According to AM05, MAX-phase V2GaC has an average volume per atom of 11.6 Å³/atom. According to DFT (PBEsol), Ag1 Ir2 Rh3 (#156) (uniaxial [0001] strain of +1.5%) has an average volume per atom of 14.3 Å³/atom. According to WC, Cs2 Pd1 Se2 (#71) has an average volume per atom of 31.4 Å³/atom. At the r2SCAN meta-GGA level, S1 Si1 U1 (#129) (remark: doubtful) shows an average volume per atom of 20.2 Å³/atom. As measured, it has a volume of 19.59 Å³/atom (diffraction). At the revTPSS level, Cs3 O8 W1 (#121) shows an average volume per atom of 19.5 Å³/atom. According to r2SCAN+rVV10, Ag3 Al2 Ni1 (#12) has an average volume per atom of 15.2 Å³/atom. According to r2SCAN meta-GGA, Al2 As7 B3 Ga2 (#160) has an average volume per atom of 18.9 Å³/atom. According to r2SCAN meta-GGA, Ca1 Cl6 Li2 Pb1 (#146) has an average volume per atom of 23.9 Å³/atom.